Calculated properties

LiH3N3C3O3Cl (R3m) by AM05 => calculated electronic band gap 4.71 eV
InGa4P2Sb3 (R3m), on the lattice of InGa4P2As3 by PBEsol => lowest Γ-point phonon frequency excluding acoustic modes (imaginary reported as negative) 16.11 cm-1
MgZn2Hg2Te5 (Imm2) by LDA => formation enthalpy -0.37 eV per atom
Pd9AlIn2 (Immm), +2.4% biaxial strain in the (001) plane by r2SCAN => lattice constant a 4.230 Å, cell parameter along the b axis 7.472 Å, cell parameter along the c axis 11.95 Å, calculated density 10.68 g cm⁻³, mean nearest-neighbor separation 2.681 Å, minimum first-shell distance around In 2.761 Å
LiCaP (P-62m) by TASK => me* 0.44 m_e
Cu4Hg2SiGeS8 (Pm) by vdW-DF3-opt2 => calculated electronic band gap 0.21 eV
BeCN2 (I-4m2), at a pressure of 10 GPa by evGW0@PBEsol => calculated minimum direct band gap 6.541 eV
CdZn5Te6 (Pmm2) by r2SCAN (remark: without LO-TO splitting) => highest phonon wavenumber at q = 0 (without LO–TO splitting) 189 cm-1
L10 AuCu (P4/mmm), -0.8% uniaxial strain along [001] by r2SCAN (remark: doubtful: the k-mesh, or the interpolation on it, may be too coarse) => E(ε) − E(0) 0.441 meV per atom, longitudinal stress in uniaxial tension (+) or compression (−) -0.656 GPa
B1 zirconium nitride, +4.5% shear deformation between [001] and [110] by MACE-MPA-0 (machine-learned potential) => E(ε) − E(0) 8.004 meV per atom, shear stress component 4.705 GPa
Ca2AgIn (Fm-3m) by HSE12s => lowest Γ-point phonon frequency excluding acoustic modes (imaginary reported as negative) 50.90 cm-1
KLi2Bi (Pmmn) by HSE06 => formation enthalpy -0.58 eV per atom
FeAl (Cmcm) by vdW-DF-C09 => N(E) within ~0.2 eV of EF 0.635 states/eV per atom, average Fermi velocity 3.246 10⁵ m/s, near-EF spin polarization -36.17 %, largest on-site spin moment 1.813 μ_B [measured: FeAl (Pm-3m): ordered moment = 0 μB (for Fe)]
Rh3Mg2In (P4/mmm) by r2SCAN => electron-phonon resistivity at 300 K 4.7 μΩ·cm
TiNi2 (Fd-3m), under uniaxial strain of +0.8% in the [001] direction by r2SCAN => volume per atom 12.3 A^3/atom
Hf2PdAg (P4/mmm) by OFR2 => formation enthalpy -0.25 eV per atom
SnTl2Se2O8 (R-3m) by HSE06 => calculated electronic band gap 4.24 eV
antiferrodistortive strontium titanate, +1.2% shear deformation between [110] and [001] by r2SCAN+rVV10 => E(ε) − E(0) 0.542 meV per atom, shear stress component 1.254 GPa
zinc-blende gallium nitride (F-43m), under uniaxial strain of -3% in the [111] direction by LDA => E(ε) − E(0) 11.71 meV per atom, longitudinal stress in uniaxial tension (+) or compression (−) -11.11 GPa
Hf2N2S (Immm), -3.6% strain along the [010] axis, no transverse cell relaxation by PBEsol => mean nearest-neighbor separation 2.183 Å, minimum first-shell distance around Hf 2.076 Å, d_max from Hf to its first coordination shell 2.115 Å
CrB-type YGe, +1.2% shear deformation between [010] and [100] by r2SCAN => mean nearest-neighbor separation 2.828 Å, minimum first-shell distance around Ge 2.687 Å, d_max from Ge to its first coordination shell 3.229 Å
SrNiGa3 (I4mm) by PBEsol => compression modulus 73 GPa
Zn2In2O5 (R3m) by PBEsol => lowest Γ-point phonon frequency excluding acoustic modes (imaginary reported as negative) 59.30 cm-1
SrPd2SiP (I4mm) by HSE12 => N(E) within ~0.2 eV of EF 0.302 states/eV per atom
Mg2AgInS4 (Cm) by PET-OMAD-S (machine-learned potential) (remark: without LO-TO splitting) => highest phonon wavenumber at q = 0 (without LO–TO splitting) 377 cm-1
Li2InYSe4 (P2/m) by PBEsol => hole eff. mass (directional harmonic avg.) 0.486 m_e, VRH shear modulus G 28.02 GPa, polycrystalline Young's modulus (Hill) 69.50 GPa, isotropic Poisson ratio (VRH) 0.240, longitudinal wave speed cL in a polycrystal 4.005 km/s
Ta3V2W (Cmmm), keeping the Ta3Nb2W lattice by HSE06 => N(E) within ~0.2 eV of EF 1.047 states/eV per atom
NiPt3Al8 (Pm-3m) by SevenNet-0 (machine-learned potential) => VRH shear modulus G 21.42 GPa, polycrystalline Young's modulus (Hill) 60.35 GPa, frequency of the highest optical mode at Γ in the computed cell 293.1 cm-1, excess enthalpy over a mechanical mixture of Fm-3m PtAl2 and Fm-3m NiAl2 21.10 meV per atom, isotropic Poisson ratio (VRH) 0.409, longitudinal wave speed cL in a polycrystal 4.456 km/s
cubic perovskite BaNbO3 by PET-OMAD-S (machine-learned potential) => volume per atom 13.6 A^3/atom [measured: volume = 13.18 Å³/atom (diffraction)]
GaPS2Se2 (P1) by PBEsol (remark: doubtful) => hole eff. mass (directional harmonic avg.) 0.663 m_e
Ca2ZnNi2 (Immm) by r2SCAN => lowest Γ-point phonon frequency excluding acoustic modes (imaginary reported as negative) 104.4 cm-1
NaCa2PO (P4/mmm) by r2SCAN => formation enthalpy -1.83 eV per atom